{"compound": "LaCuAl₂Ga intermetallic", "space_group": "I4mm, #107", "system": "(001)-plane biaxial strain: -3%", "method": "r²SCAN", "remark": "without LO-TO splitting", "highest Γ-point phonon frequency [cm⁻¹]": 301}
{"compound": "Sc₃SeTe₂", "space_group": "Immm, #71", "method": "HSE06", "remark": "without LO-TO splitting", "highest Γ-point phonon frequency [cm⁻¹]": 280}
{"compound": "scandium aluminum nitride ScAlN₂", "space_group": "R3m, #160", "method": "r²SCAN", "remark": "without LO-TO splitting", "highest Γ-point phonon frequency [cm⁻¹]": 784}
{"compound": "orthorhombic HCl", "system": "at 1 GPa", "method": "PET-OMAD-S+D3(BJ) (machine-learned potential)", "remark": "without LO-TO splitting", "highest Γ-point phonon frequency [cm⁻¹]": 2243, "experiment": "HCl (Cmc21) at ambient pressure: highest zone-centre phonon = 2748 cm⁻¹ (77 K, vibrational spectroscopy)"}
{"compound": "calcium hafnium nitride CaHfN₂", "space_group": "I-42d, #122", "method": "r²SCAN", "remark": "without LO-TO splitting", "highest Γ-point phonon frequency [cm⁻¹]": 776}
{"compound": "Sr₃Al₂As₃P", "space_group": "C2, #5", "system": "uniaxial strain ε = +2.4% along [100]", "method": "PET-OMat-S (machine-learned potential)", "remark": "without LO-TO splitting", "highest Γ-point phonon frequency [cm⁻¹]": 377}
{"compound": "BiOF", "space_group": "R-3m, #166", "system": "using the ErOF cell parameters", "method": "MACE-MPA-0+D3(BJ) (machine-learned potential)", "remark": "without LO-TO splitting", "highest Γ-point phonon frequency [cm⁻¹]": 448}
{"compound": "InB₅P₆", "space_group": "R3, #146", "method": "PBEsol", "remark": "without LO-TO splitting", "highest Γ-point phonon frequency [cm⁻¹]": 768}